First-principles data

PBEsol run on trigonal Bi2Au3 in No. 164 finished: density of states within about 0.2 eV of the Fermi energy = 0.494 states/eV per atom
PBE+D3(BJ) run on hexagonal GeSi4C7 in No. 174, +0.75% shear strain between [11-20] and [1-100] (remark: doubtful: the gap is so narrow that the bands may be inverted) finished: average electron effective mass = 0.06 m_0
HSE06 run on Sn3Se5S, nanosheet, +2% biaxial strain in its plane (remark: doubtful: the k-points may have missed a band edge, or a crossing of bands) finished: IP = 7.0 eV
r2SCAN run on orthorhombic Sn2CuAg5 in No. 25, +1% uniaxial strain along [010], other dimensions held finished: mean nearest-neighbour distance = 2.901 Å, shortest Sn–neighbor distance in the first coordination shell = 2.879 Å, maximum first-shell bond length around tin = 3.068 Å
PBE run on trigonal VMnCS in No. 156 finished: density of states within about 0.2 eV of the Fermi energy = 0.664 states/eV per atom, spin polarization P close to the Fermi level = 6.68 %, highest spin moment of any atom = 2.155 μ_B
PBE run on trigonal YSc2N3 in No. 164 finished: density of states within about 0.4 eV of the Fermi energy = 0.035 states/eV per atom
HSE06@PBE run on Bi4Se3S3, sheet finished: calculated bandgap energy = 1.5 eV
MACE-MPA-0 (machine-learned potential) run on MgAgAs-type NiErSb finished: average volume per atom = 21 Å³ per atom [lab value: volume = 20.55 Å³/atom (diffraction)]
PBEsol run on tetragonal silicon(IV) oxide in No. 139, at 12 GPa finished: calculated bandgap energy = 5.5 eV [lab value: SiO2 (amorphous, fused silica) at ambient pressure: band gap = 9.0 eV (298 K)]
PET-MAD-S 1.6 (machine-learned potential) run on orthorhombic Zr2SiPb in No. 31 finished: E_form = -0.5 eV per atom
PBE+D3(BJ) run on tetragonal SnOS in No. 129, on the lattice of MoOS finished: density of states within about 0.2 eV of the Fermi energy = 0.395 states/eV per atom
r2SCAN run on monoclinic Ni4Bi2O9 in No. 4 finished: highest spin moment of any atom = 1.780 μ_B
AM05 run on 27R-carborundum finished: average volume per atom = 10 Å³ per atom [lab value: volume = 10.34 Å³/atom (27-layer polytype, diffraction)]
PET-OMat-S (machine-learned potential) run on Ca3Ag3P2As in P-6 finished: lowest optical phonon frequency at Γ (imaginary shown as negative) = 67.13 cm-1
PET-OMAD-S (machine-learned potential) run on tetragonal AlIn2ScN4 in No. 99 finished: E_form = -0.7 eV per atom
GLLB-SC run on hexagonal AgRb5Te3 in No. 189, at 1 GPa (remark: doubtful) finished: directionally averaged hole effective mass (harmonic mean) = 3.001 m_0